DFT results

PBEsol run on CaGa₂Sb₂O₇ (R32, #155) finished: lowest optical phonon at the zone centre (negative if imaginary) = -48.59 cm⁻¹, mean electronic relative permittivity = 3.921, long-wavelength refractive index (mean over directions) = 1.980, birefringence (extraordinary less ordinary index) = -0.171
MS-PBEl run on CuSnPTe (R3m, #160), cell parameters taken from CuSnAsTe finished: density of states within about 0.2 eV of the Fermi level = 0.256 states/eV per atom, mean Fermi velocity = 3.986 10⁵ m/s
r2SCAN run on InGaAsSb (Pmn2₁, #31) finished: lattice constant a = 4.307 Å, lattice constant b = 8.720 Å, lattice constant c = 6.071 Å, density = 5.552 g/cm³, mean distance to the nearest neighbour = 2.563 Å
vdW-DF3-opt2 run on InS (I4/mmm) finished: volume = 22.3 Å³/atom [measured: InS (Pnnm): volume = 23.29 Å³/atom (diffraction)]
r2SCAN run on Ti₄NiAg (P4/mmm, #123), cell parameters taken from Ti₄NiCu finished: mean distance to the nearest neighbour = 2.654 Å, mean distance from the Ag site to its 12 nearest neighbours = 2.857 Å
PET-OMat-S (machine-learned potential) run on Cs2Pb2I3Cl2Br (Amm2) finished: formation energy = -1.38 eV/atom
WC run on SrZnO2 (R-3m), +2.4% biaxial strain in the (0001) plane finished: calculated smallest direct gap = 2.901 eV [measured: SrZnO2 (Pnma): band gap = 3.95 eV (nanostructure, optical absorption edge)]
r²SCAN+rVV10 run on AlTe (R3̄m, #166) finished: volume = 31.4 Å³/atom